Calculations on zincblende BP with r2SCAN yield a calculated smallest direct gap of 3.608 eV. As measured, BP (F-43m) has a smallest direct gap of 4.25 eV (film, photo- and electroreflectance).
Calculations on CaGaSnH [P3m1] with HSE06@PBE yield a calculated smallest direct gap of 1.628 eV.
Calculations on zinc-blende GaAs [F-43m] (at 4 GPa) with GW (G₀W₀@PBE) yield a calculated smallest direct gap of 1.450 eV. In the lab, GaAs (F-43m) at ambient pressure shows a band gap of 1.4 eV (300 K).
With WC, we obtain for cubic perovskite KMgF₃ ((001)-plane biaxial strain: +2.4%, cell clamped out of plane) a calculated smallest direct gap of 7.133 eV.
Calculations on 2H-SiC [P63mc] (+3% biaxial strain in the (0001) plane) with GW (G₀W₀@PBE) yield a calculated smallest direct gap of 4.552 eV. As measured, unstrained SiC (cubic, F-43m) has a smallest direct gap of 6.0 eV (300 K).
With GW (G₀W₀@PBE), we obtain for InAlN2 [P3m1] (-0.8% biaxial strain in the (0001) plane) a calculated smallest direct gap of 1.849 eV. Experimentally, Al0.5In0.5N (alloy, wurtzite, P63mc) has an optical gap of 2.56 eV (film, sputtered on sapphire, degenerate n-type 10^20-10^21 cm-3, Burstein-Moss shifted).
With GW (G₀W₀@PBE), we obtain for antifluorite K₂Se a calculated smallest direct gap of 3.948 eV.
With HSE06@PBE, we obtain for wurtzite ZnO [P6₃mc] a calculated smallest direct gap of 2.586 eV. In the lab, it shows a band gap of 3.3 eV (adamantine, 300 K).